{"compound": "AgAlGeSe4", "space_group": "I-4", "method": "PBEsol0", "calculated band gap [eV]": 3.0, "experiment": "AgAlGeSe4 (phase not stated): optical gap = 2.02 eV (298 K)"}
{"compound": "trigonal Al2BAs3", "space_group": "No. 156", "system": "uniaxially strained by -0.5% along [0001]", "method": "HSE06", "calculated band gap [eV]": 1.2}
{"compound": "monoclinic Rb2SrCd2O4", "space_group": "No. 12", "system": "cell parameters taken from Rb2BaCd2O4", "method": "DSH", "calculated band gap [eV]": 3.9}
{"compound": "tetragonal ZnTiGa2", "space_group": "No. 123", "method": "r²SCAN", "calculated band gap [eV]": 0.0}
{"compound": "trigonal ScAgS2", "space_group": "No. 164", "method": "WC", "calculated band gap [eV]": 0.9}
{"compound": "CsAlS2", "space_group": "C2/c", "method": "r²SCAN", "calculated band gap [eV]": 4.1}
{"compound": "A15 Nb3Ge", "space_group": "Pm-3n", "method": "PBEsol", "calculated band gap [eV]": 0.0, "experiment": "band gap = 0 eV (a metal, no gap)"}
{"compound": "orthorhombic Ga2BrCl", "space_group": "No. 38", "method": "MS-PBEl", "calculated band gap [eV]": 0.5}
{"compound": "YScAl2N4", "space_group": "C2/m", "method": "HSE06", "calculated band gap [eV]": 1.9}
{"compound": "hexagonal CsPdH3", "space_group": "No. 194", "method": "PBEsol+DMFT", "calculated band gap [eV]": 0.0}
{"compound": "cubic Rb3SeO4F", "space_group": "No. 215", "method": "r²SCAN", "calculated band gap [eV]": 4.8}
{"compound": "monoclinic Zn3Pb2SiP6", "space_group": "No. 5", "method": "HSE06", "calculated band gap [eV]": 0.6}
{"compound": "monoclinic Zn2Si2PSb3", "space_group": "No. 5", "method": "r²SCAN", "calculated band gap [eV]": 0.9}
{"compound": "rhombohedral BaSn2I6", "space_group": "No. 166", "method": "HISS", "calculated band gap [eV]": 2.5}
{"compound": "hexagonal CdTe", "system": "applied [11-20]–[1-100] shear of +4.5%", "method": "mBEEF", "calculated band gap [eV]": 1.1, "experiment": "CdTe (P63mc): band gap = 1.47 eV (film, UV-Vis absorption)"}
{"compound": "chalcopyrite Ga2PAs", "space_group": "No. 122", "method": "PBE0", "calculated band gap [eV]": 2.6, "experiment": "Ga2PAs (alloy, F-43m): band gap = 2.0 eV (300 K)"}
{"compound": "Sr4Te3", "space_group": "R-3m", "system": "at 0.5 GPa", "method": "r²SCAN", "calculated band gap [eV]": 0.0}
{"compound": "monoclinic HfZrTiS6", "space_group": "No. 8", "system": "uniaxially strained by +1.2% along [010]", "method": "HSE06+D3(BJ)", "calculated band gap [eV]": 1.3}
{"compound": "alpha-Bi2SeO5", "space_group": "Aem2", "method": "HSE12+SOC", "calculated band gap [eV]": 4.1}
{"compound": "monoclinic Na2AuCoO4", "space_group": "No. 8", "system": "+0.75% equibiaxial strain in (100)", "method": "HSE12s", "calculated band gap [eV]": 4.0}
{"compound": "monoclinic ScHOSe", "space_group": "No. 11", "method": "HSE06", "calculated band gap [eV]": 2.3}
{"compound": "monoclinic HfTaPt10", "space_group": "No. 12", "system": "-1% equibiaxial strain in (001)", "method": "HSE06", "calculated band gap [eV]": 0.0}
{"compound": "tetragonal AgCuAl2Se4", "space_group": "No. 82", "system": "at 4 GPa", "method": "PBE0-1/3", "calculated band gap [eV]": 3.8}
{"compound": "tetragonal Ca4AsS2Cl", "space_group": "No. 139", "method": "PBEsol", "calculated band gap [eV]": 1.2}
{"compound": "monoclinic Li2ZnSnSeTe3", "space_group": "No. 8", "method": "HISS", "calculated band gap [eV]": 1.6}
{"compound": "rutile GeO2", "space_group": "No. 136", "method": "HLE17", "calculated band gap [eV]": 1.9, "experiment": "band gap = 4.68 eV (rutile, 10 K, optical absorption)"}
{"compound": "rhombohedral Hg4CdSeTe4", "space_group": "No. 160", "system": "applied [11-20]–[0001] shear of +3.6%", "method": "rVV10", "calculated band gap [eV]": 0.0}
{"compound": "rhombohedral AcGaF6", "space_group": "No. 166", "system": "at 8 GPa", "method": "r²SCAN", "calculated band gap [eV]": 7.6}
{"compound": "monoclinic Ba2PbSnSe3S", "space_group": "No. 6", "system": "uniaxially strained by +2% along [001]", "method": "HSE06", "calculated band gap [eV]": 1.8}
{"compound": "tetragonal Ti4PtZn", "space_group": "No. 123", "method": "r²SCAN", "calculated band gap [eV]": 0.0}
{"compound": "wolframite-type InVO4", "space_group": "No. 13", "system": "-3% equibiaxial strain in (001)", "method": "HSE06", "calculated band gap [eV]": 3.0}
{"compound": "Ca2SnO4", "space_group": "Pbam", "system": "at 3 GPa", "method": "HSE06", "calculated band gap [eV]": 4.6, "experiment": "Ca2SnO4 (Pbam) at ambient pressure: band gap = 5.05 eV"}